Simulation summary

[DFT-PBEsol] AlMoNbTi3 (#139): lowest optical phonon at the zone centre (negative if imaginary) = 89.03 cm⁻¹
[MACE-MPA-0 (machine-learned potential)] OsMn2Si (#47), (100)-plane biaxial strain: -1.2%: energy relative to the unstrained cell = 3.049 meV/atom, mean in-plane stress, positive in tension = -3.240 GPa
[DD-r²SCANH] Sc3O4Br (P4/mmm): calculated smallest direct gap = 3.832 eV
[optPBE-vdW] mercury telluride (HgTe) (#136), (001)-plane biaxial strain: +0.5%: lowest optical phonon at the zone centre (negative if imaginary) = -26.35 cm⁻¹
[MACE-MPA-0 (machine-learned potential)] AgMnSe2 (I-42d) (remark: not the ground state): volume = 26 Å³ per atom
[HISS] Ru2LiSi (#225) (remark: without LO-TO splitting): top optical phonon = 531 cm⁻¹
[r²SCAN+SOC] Ta2VNb (#225): volume = 17 Å³ per atom
[DFT-HSE06] VKBr6 (#216): energy of formation = -1.0 eV per atom
[DFT-r2SCAN] magnesium molybdate (MgMoO4) (#88): energy of formation = -2.4 eV per atom [measured: MgMoO4 (C2/m): formation enthalpy = -1400.8 kJ/mol (298 K)]
[DFT-r2SCAN] CsPSSe2 (#71) (remark: without LO-TO splitting): top optical phonon = 518 cm⁻¹
[DFT (LDA)] tin telluride (SnTe) (#62), P = 4 GPa: volume = 28 Å³ per atom [measured: SnTe (Fm-3m) at ambient pressure: volume = 31.55 Å³/atom (diffraction)]
[rev-vdW-DF2] TlCsGeCl5Br (#44): volume = 29 Å³ per atom
[TM] NiCo4 (#87): density of states within about 0.4 eV of the Fermi level = 1.029 states/eV per atom, spin polarisation near the Fermi level = -69.40 %, largest spin moment on one atom = 1.734 μB
[PET-OMat-S (machine-learned potential)] In3B4P6As (#160): bulk modulus = 86 GPa
[DFT-PBEsol] TiMgNa2Te4 (#10): volume = 27 Å³ per atom
[r²SCAN+rVV10] ordered Sn0.75Ge0.25Se (#6), -2.25% uniaxial strain parallel to [010]: lowest optical phonon at the zone centre (negative if imaginary) = 33.69 cm⁻¹
[PBEsol+SOC] MnSrGe (#129): net moment = 0.7 μB per atom
[DFT-HSE06] Ir3Zn (I4/mmm) (remark: without LO-TO splitting): top optical phonon = 229 cm⁻¹
[r²SCAN+SOC] La2PtSe (P4/mmm): density of states within about 0.2 eV of the Fermi level = 0.920 states/eV per atom, mean Fermi velocity = 4.057 10⁵ m/s
[MS-PBEl] MgScV2N (P4/mmm): energy of formation = -0.4 eV per atom
[MACE-MPA-0 (machine-learned potential)] MoW4Ta (#164): energy of formation = -0.1 eV per atom
[SOGGA] WAlSe4 (Cmmm): volume = 22 Å³ per atom
[MACE-MPA-0 (machine-learned potential)] Ga4As3Bi (P-43m): energy of formation = -0.2 eV per atom
[PBEsol+U] Mg2Pb2SnS5 (R3m): calculated band gap = 0.2 eV